DFT results

crystal, space group, system, method, remark, calculated VBM–CBM gap [eV], measured
ordered Zn0.5Cd0.5SiGeO5, #5, -, AK13, -, 3.49, -
MgCaSi2N4, #82, -, B3PW91, -, 5.44, -
AlIrPt2Co2, #99, -, HSE06 hybrid DFT, -, 0.00, -
Sc2PdAu3, P4mm, -, HISS, -, 0.00, -
SnPb4S3Se2, #44, ε_biax = -1% in the (100) plane, HSE12s+SOC, -, 0.21, -
Mo8Ta, #139, -, HSE06 hybrid DFT, -, 0.00, -
PtWS3Se, #156, -, HSE06 hybrid DFT, -, 0.00, -
BiAg2NaBrCl5, #1, -, GW (G₀W₀@r2SCAN), -, 4.52, -
In2AsBi, #122, -, WC, -, 0.00, -
Nb2Ta2AsN3, #25, ε_biax = +1.6% in the (001) plane, HSE06 hybrid DFT, -, 0.48, -
CuLaP, #109, -, HSE06 hybrid DFT, -, 0.00, -
GaBNAs, #187, "ε_biax = +1% in the (0001) plane, all other strains zero", GW (G₀W₀@r2SCAN), -, 0.41, -
In2CdSiN4, #121, at p = 10 GPa, HSE06 hybrid DFT, -, 1.82, -
Hf2MoS6, #148, -, rVV10+SOC, -, 0.00, -
SnPbSSe, #10, ε_biax = +0.8% in the (010) plane, HSEsol+SOC, -, 0.18, -
herzenbergite (SnS), -, -, DFT-LDA, doubtful: it relaxed to a cell whose proportions differ from the given one's by over 8%, 0.43, "band gap = 1.09 eV (orthorhombic, 300 K)"
PbBrI, P21/m, -, DSH, -, 3.84, -
beta-PbO, #57, -, HISS, -, 3.31, "band gap = 2.7 eV (β-PbO massicot, orthorhombic)"
Nowotny–Juza ZnLiAs, -, -, GW (G₀W₀@PBE), -, 1.45, "band gap = 1.51 eV (300 K, optical absorption edge)"
NOF, #19, at p = 3 GPa, DD-r2SCANH, "doubtful: the cells may differ in a second way, such as a distortion that only some of them made, so their differences needn't come from the stated change", 5.97, -
TeO2, #5, ε_biax = +3% in the (100) plane, HSE06 hybrid DFT, -, 4.29, "unstrained TeO2 (α, P41212): optical gap = 3.75 eV"
Cu2YMg, #225, keeping the MgScCu2 lattice, revTPSS, -, 0.00, -
Au3Mo, #194, keeping the MoIr3 lattice, HSEsol+SOC, -, 0.00, -
AlCdSbSe, #160, "ε_biax = -3% in the (0001) plane, all other strains zero", CAM-B3LYP, -, 3.77, -
ordered Zn0.2Hg0.8Se0.4Te0.6, #119, keeping the CdHg4Se2Te3 lattice, DFT (PBEsol), -, 0.00, -
Ca2AlGaTa2O10, C2, -, DFT-LDA, -, 3.73, -
3R-MoS2, -, -, HSE06+D3(BJ), -, 1.26, -
H, Pa-3, at 2 GPa, rVV10, doubtful: two programs disagree under rVV10, 8.31, "H2 (solid, P63/mmc): optical gap = 10.9 eV (electronic excitation threshold at zero pressure)"
Al3SbSe2, #71, at p = 0.5 GPa, r2SCAN meta-GGA, -, 0.00, -
CsNa2SbSe3S, Cm, -, DD-r2SCANH, -, 3.66, -
In6CdSr3O12Te, #160, -, DSH, -, 3.18, -
Si2CGe, Fmm2, -0.8% uniaxial strain along [001], r2SCAN meta-GGA, -, 0.00, -